Benchmark for Ba3Te4O11 (P-1)

Volume. Calculations give 18.71 Å³/atom with r²SCAN, 18.08 Å³/atom with r2SCAN+rVV10 and 19.06 Å³/atom with HSE. In the lab it is 18.23 Å³/atom (diffraction).